First-principles data

DFT-PBE predicts that hexagonal Ga2InN3 in P6_3mc, No. 186 (under biaxial strain of -0.5% in the (0001) plane) has a cell volume per atom of 13.1 Å3/atom.
DFT-r2SCAN predicts that monoclinic Al4As3P in Cm, No. 8 has a cell volume per atom of 22.2 Å3/atom.
DFT-PBE predicts that anatase O2Ti (+2% uniaxial strain parallel to [110]) has a cell volume per atom of 11.8 Å3/atom. Measurements on unstrained O2Ti (I41/amd) find a volume of 12.01 Å³/atom (diffraction).
DFT (LDA) gives In2GaNAs2 in Imm2 a cell volume per atom of 21.1 Å3/atom.
PET-OMat-S+D3(BJ) (machine-learned potential) gives double perovskite Ba2NbO6Sc in Fm-3m, No. 225 (under biaxial strain of -1.6% in the (001) plane) a cell volume per atom of 13.9 Å3/atom.
PET-OMat-S (machine-learned potential) predicts that triclinic AlAs2Ga3Sb2 in P1, No. 1 has a cell volume per atom of 27.0 Å3/atom.
DFT-r2SCAN predicts that TaW3Ag in Cm (+2% uniaxial strain along [001]) has a cell volume per atom of 16.7 Å3/atom.
Stillinger-Weber (force field) predicts that monoclinic HgSe6Zn5 in Pm, No. 6 (under biaxial strain of -1% in the (001) plane) has a cell volume per atom of 23.3 Å3/atom.